Computed values

formula	space group	system	method	remark	result	experiment
Sr2Zn3O5	Immm	-	HSE	-	calculated direct band gap 2.63 eV; calculated band gap including spin-orbit coupling 2.00 eV; volumetric mass density 5.78 g/cm^3; energy above the lowest-energy combination of other phases 95 meV atom⁻¹	-
Ho4 Sb3 Te1	Pmmm, No. 47	-	r2SCAN+rVV10	-	volumetric mass density 8.32 g/cm^3; energy above the lowest-energy combination of other phases 2 meV atom⁻¹; electronic density of states at the Fermi level N(EF) 0.23 per eV per atom	-
Mo5 Pt1 Ta6	Immm, No. 71	-	anisotropic Eliashberg theory in r2SCAN	-	Tc within anisotropic Migdal-Eliashberg theory at the r2SCAN level 0.0 K	-
In2S3 (indium sulfide)	R-3m, No. 166	-	HSE06+D3	-	total magnetic moment per atom 0.00 μ_B/atom	-
Ag1 Nd1 O2	R-3m, No. 166	-	r²SCAN	-	highest Γ-point phonon frequency without LO–TO splitting 593 cm-1; position of the strongest Raman peak between 120 and 400 cm⁻¹ 360 cm-1; Raman scattering efficiency of the strongest peak in the 120–400 cm⁻¹ range 264.2 10⁻⁹ per cm and steradian; area of the most intense Raman band in the 120–400 cm⁻¹ range as a percentage of the full-spectrum area 92 %; total Raman scattering efficiency in the 120–400 cm⁻¹ range (excluding LO modes) 264.2 10⁻⁹ per cm and steradian	-
Ba6 Bi1 P3	P2_1/m, No. 11	(10-3) face	r2SCAN+rVV10	-	E_vac − EF 2.11 eV	-
Li1 Sn2 Te3	P-3m1, No. 164	(01-11) face	r2SCAN+rVV10	-	surface energy γ 0.42 J/m2	-
LiNbO2 (lithium niobite)	P6_3/mmc, No. 194	-	r²SCAN	-	bulk modulus B 167 GPa	-
As3 Rb4	Cmcm, No. 63	-	r2SCAN+rVV10	-	volumetric mass density 3.74 g/cm^3; energy above the lowest-energy combination of other phases 3 meV atom⁻¹; E_coh 2.34 eV/atom	-
As4 Ni4 Sr3	Immm, No. 71	-	r²SCAN	-	modulus of rigidity (G) 41 GPa; Young's modulus 106 GPa	-
Au2 Ba1 In1	Pnma, No. 62	-	r²SCAN	-	highest Γ-point phonon frequency without LO–TO splitting 153 cm-1; frequency of the lowest-lying optical mode 23 cm-1; frequency of Ba vibrating in phase with its periodic images 79.9 cm-1	-
C2 Ca1 O6 Zn1	R-3, No. 148	-	r²SCAN	-	total magnetic moment per atom 0.00 μ_B/atom	-
La3 O12 Sc4 Y1	Pm, No. 6	-	r²SCAN	-	total magnetic moment per atom 0.00 μ_B/atom	-
NaBS2 (sodium metathioborate)	R-3c, No. 167	-	HSE	-	calculated direct band gap 3.49 eV	-
NpIr2	Fd-3m	-	r²SCAN	-	modulus of rigidity (G) 91 GPa; Young's modulus 239 GPa	-
C1 N2 Sc6	C2/m, No. 12	-	r2SCAN with the coupling to phonons	-	Sommerfeld constant γ from r2SCAN 13.60 mJ/(mol K²)	-
O8 Sr3 Ta2	C2/c, No. 15	-	r²SCAN	-	maximum directional lattice thermal conductivity at 300 K from the Boltzmann transport equation with r2SCAN 4.46 W/(m K)	-
Al1 In1 Sb2	I-42d, No. 122	-	r2SCAN+rVV10	-	volumetric mass density 5.05 g/cm^3; energy above the lowest-energy combination of other phases -2 meV atom⁻¹; E_coh 3.22 eV/atom	-
Hg2SiSe4	I-42m	-	HSE	-	E_form -0.41 eV/atom	-
Au1 Se4 Y5	I4/m, No. 87	-	Boltzmann equation in r2SCAN+rVV10	without scattering by electrons; metallic, and in good metals electrons carry most of the heat; the lattice part leaves out scattering by electrons, so may be too high	max/min LTC anisotropy at 300 K (DFT-r2SCAN + BTE) 1.48; κ_lat along the lowest-conductivity axis (T = 300 K, BTE, r²SCAN) 12.65 W/(m K); average lattice thermal conductivity at 300 K from the Boltzmann transport equation with r2SCAN 14.67 W/(m K)	-
Ba1 Ga1 Pd2	Pmmn, No. 59	-	r²SCAN	-	volume 23.7 Å³ per atom	-
Ca1 Sn1 Sr1	Pnma, No. 62	(101) face	r2SCAN+rVV10	-	surface energy γ 0.79 J/m2	-
Na2Y2B2TeO10	P21/c	-	r2SCAN+rVV10	-	volume 11.9 Å³ per atom	volume = 12.00 Å³/atom (293 K, diffraction)
B1 Na1 O8 P2 Sr1	Cc, No. 9	-	r2SCAN, static, by perturbation theory	-	static-limit second-order nonlinear coefficient d for identical polarisations at the optimum orientation 0.682 pm/V; d_powder(ω = 0) 0.48 pm/V	-